{"compound": "orthorhombic YScS₃", "space_group": "Pnma", "method": "HSE", "calculated band-gap energy [eV]": 2.73}
{"compound": "monoclinic Cs₄Sn₂(O₂)F₁₀", "space_group": "C2/m", "method": "HSE", "calculated band-gap energy [eV]": 5.01}
{"compound": "HfSnO3", "space_group": "R-3", "method": "r²SCAN", "ε∞ (r2SCAN)": 4.50}
{"compound": "ZnSO4", "space_group": "Cmcm", "method": "HSE", "calculated smallest direct band-gap energy Eg,dir [eV]": 6.30}
{"compound": "Si in +1.5% strained Ge(001) in the presence of I (Δμ = −0.4 eV)", "method": "r²SCAN", "surface energy γ [J/m^2]": 0.687, "avg. surface stress [N/m]": -0.369, "distance to the nearest boundary in the phase diagram [eV]": 0.32, "energy of segregation [eV]": -0.103}
{"compound": "rhombohedral Ti₂B₂C", "space_group": "R-3m", "method": "GGA-PBEsol", "net spin moment [μB/atom]": 0.00}
{"compound": "kieserite (MgSO₄·H₂O)", "method": "DD-r2SCANH", "DD-r²SCANH Eg(min. direct) − Eg(fundamental) [eV]": 0.00}
{"compound": "tetragonal Ba₄Y₃Pb₄", "space_group": "P-42m", "system": "(001) surface", "method": "GGA-PBE", "electron work function [eV]": 1.79}
{"compound": "hexagonal BaAl₂", "space_group": "P6/mmm", "system": "(10-11) surface", "method": "GGA-PBE", "surface energy γ [J/m^2]": 0.62}
{"compound": "orthorhombic AgPaTe₃", "space_group": "Cmcm", "method": "r2SCAN+rVV10", "formation energy from the elements [eV atom⁻¹]": -0.69}
{"compound": "rhombohedral Er₃Pt₄", "space_group": "R-3", "system": "(4-3-11) surface", "method": "r²SCAN", "surface energy γ [J/m^2]": 1.37}
{"compound": "monoclinic Ni₆BC", "space_group": "P2₁/m", "method": "r²SCAN", "volume per atom [Å³/atom]": 9.1}
{"compound": "trigonal YFeBr", "space_group": "P-3m1", "method": "r2SCAN+rVV10", "ρ_calc [g/cm³]": 5.28, "energy relative to competing phases [meV/atom]": 44, "E_coh [eV atom⁻¹]": 4.52, "electronic density of states at the Fermi level N(EF) [per eV per atom]": 0.32}
{"compound": "Rh3Ga3Ge4", "space_group": "R-3m", "method": "r²SCAN", "volume per atom [Å³/atom]": 16.4}
{"compound": "orthorhombic Zr₂Al₃", "space_group": "Fdd2", "experimental value": "formation enthalpy = -298 kJ/mol (orthorhombic Al3Zr2 type (oF40), 298 K, solution calorimetry in liquid Al)", "method": "r²SCAN", "formation energy from the elements [eV atom⁻¹]": -0.57}
{"compound": "WC-type ZrSe", "space_group": "P-6m2", "system": "(10-11) surface", "method": "r²SCAN", "surface energy γ [J/m^2]": 1.41}
{"compound": "tetragonal OsIr₂B₂", "space_group": "I4/mmm", "method": "r²SCAN", "ρ_calc [g/cm³]": 17.68, "energy relative to competing phases [meV/atom]": 214, "E_coh [eV atom⁻¹]": 6.97, "electronic density of states at the Fermi level N(EF) [per eV per atom]": 0.54}
{"compound": "KVTeO5", "space_group": "P21/c", "system": "no spin", "method": "r²SCAN", "ρ_calc [g/cm³]": 3.73, "E_coh [eV atom⁻¹]": 4.72}
{"compound": "orthorhombic AcGaSi", "space_group": "Pmma", "method": "r²SCAN", "ρ_calc [g/cm³]": 7.34, "E_coh [eV atom⁻¹]": 4.39, "electronic density of states at the Fermi level N(EF) [per eV per atom]": 0.279}
{"compound": "trigonal Hf(HPO₃)₂", "space_group": "P-3m1", "method": "r2SCAN+rVV10", "self-trapping energy EST of a hole [eV]": 0.48, "depth of the hole polaron level [eV]": 1.71}
{"compound": "Pt3CuB", "space_group": "P3m1", "method": "r²SCAN", "formation energy from the elements [eV atom⁻¹]": -0.14}
{"compound": "CuAlO₂ with 10^17.5 magnesium dopant atoms per cubic centimetre, synthesized at 890 °C with the anion share set to 0.8 and the copper share to 1", "method": "r2SCAN", "log10 of the hole concentration in cm⁻³": 18.72, "log10 of the compensating charge density in cm⁻³": 12.62, "supersaturation in energy terms [eV]": -1.26}
{"compound": "monoclinic TlInBr₄Cl₂", "space_group": "C2/m", "method": "r2SCAN+rVV10", "ρ_calc [g/cm³]": 4.90, "energy relative to competing phases [meV/atom]": 8, "E_coh [eV atom⁻¹]": 2.63}
{"compound": "orthorhombic ordered K₀.₅Na₂.₅P", "space_group": "Immm", "method": "r2SCAN+rVV10", "formation energy from the elements [eV atom⁻¹]": -0.40}
{"compound": "CoRhO2(OH)2", "space_group": "Pm", "method": "HSE", "calculated band-gap energy [eV]": 2.61}
{"compound": "cubic Sr₂NiTiO₆", "space_group": "Fm-3m", "method": "r2SCAN+U", "calculated band-gap energy [eV]": 0.55}
{"compound": "Ge: germanium with 2 C and 1 N added, and 4 Ge removed, in charge state −1, structure fd7cac", "method": "PBEsol", "energy difference ΔE with respect to the starting configuration [eV]": -0.33}
{"compound": "tetragonal PrAlGe", "space_group": "I4₁md", "experimental value": "volume = 22.07 Å³/atom (diffraction)", "method": "r²SCAN", "volume per atom [Å³/atom]": 22.6}
{"compound": "monoclinic BaScPt₂", "space_group": "P2₁/m", "method": "r²SCAN", "net spin moment [μB/atom]": 0.00}
{"compound": "CsTi3Bi5", "space_group": "P6/mmm", "method": "GGA-PBE", "ρ_calc [g/cm³]": 7.50, "energy relative to competing phases [meV/atom]": -89, "E_coh [eV atom⁻¹]": 3.57, "electronic density of states at the Fermi level N(EF) [per eV per atom]": 0.59}
{"compound": "rhombohedral BiI₃", "experimental value": "band gap = 1.67 eV", "method": "DD-r2SCANH with spin-orbit coupling", "calculated band-gap energy [eV]": 2.10}
{"compound": "L10 AgSbTe₂", "system": "face: (0 0 1)", "method": "r2SCAN+rVV10, with faces that a learned potential relaxed and DFT didn't", "energy of formation of a 5 nm nanocrystal based on surface slabs optimised with an ML potential instead of DFT [eV atom⁻¹]": 0.045}